First-principles data

crystal; space group; case; theory; result; measured
Sr2Ir3O8; C2/m; -; r2SCAN; magnetic moment 0.00 μB/atom; -
Sc3Na5Se4; P-3m1; -; r2SCAN; "shear modulus 10 GPa; Young's modulus 26 GPa"; -
PdMnO4; Fdd2; -; r2SCAN+U; energy above competing phases 23 meV/atom; -
RhNbGe; F-43m; temperature: 300, grain: 20; r2SCAN+rVV10; "lattice thermal conductivity in its best direction at 300 K by the Boltzmann equation in r2SCAN 36.41 W/(m K); mean lattice thermal conductivity with one isotope of each element at 300 K by the Boltzmann equation in r2SCAN 39.56 W/(m K); share of the heat-carrying phonons' scattering that is by four-phonon collisions at 300 K by the Boltzmann equation in r2SCAN 4.6 %; free path beyond which half of the heat is carried at 300 K by the Boltzmann equation in r2SCAN 70.8 nm; lattice thermal conductivity along a at 300 K by the Boltzmann equation in r2SCAN 36.41 W/(m K); lattice thermal conductivity along b at 300 K by the Boltzmann equation in r2SCAN 36.41 W/(m K)"; -
Hf4Ta8Sb3As; Cm; -; r2SCAN; magnetic moment 0.00 μB/atom; -
AlSi3Te6; P312; -; r2SCAN+D4; "shear modulus 17 GPa; Young's modulus 42 GPa"; -
Hg5ThRa4; P4/mmm; -; r2SCAN; formation energy -0.42 eV/atom; -
WO2; P2_1/m; -; r2SCAN; volume 12.3 Å³/atom; WO2 (P21/c): volume = 11.09 Å³/atom (diffraction)
In2GeS; I-42d; temperature: 900, bands: hse06, carriers: holes, doping: 19; phonons at Γ and the response to a field (r2SCAN); "static permittivity, as AMSET was given it 17.4; polar phonon's effective energy 31 meV"; -
Zn4As8O7; P3; -; TASK; calculated excess of the least direct gap over the band gap in TASK 0.29 eV; -
SnPt3Fe2; Cmmm; -; r2SCAN; "shear modulus 77 GPa; Young's modulus 205 GPa"; -
Ga2MgN2; R-3m; -; r2SCAN; magnetic moment 0.00 μB/atom; -
Ba3CoN3; P63/m; -; r2SCAN; calculated band gap 0.00 eV; -
Pb3BiAuS5; Cm; -; HSE06; calculated band gap 1.44 eV; -
Cu2O; Pn-3m; -; r2SCAN+U; "highest vibration at Γ, without the longitudinal shift 643 cm⁻¹; share of the strongest infrared line in the strength of all 98 %; strength of the strongest infrared line 579 km/mol per formula unit; strength per volume of all the infrared lines 15.27 km/mol per Å³; frequency of the strongest infrared line 643 cm⁻¹"; highest zone-centre phonon = 605 cm⁻¹ (cuprite, single crystal, infrared reflectance with Kramers-Kronig transformation)
CaPt3O6; Immm; -; r2SCAN, Reuss's bound at 300 K; Reuss bulk modulus at 300 K by r2SCAN 191.5 GPa; -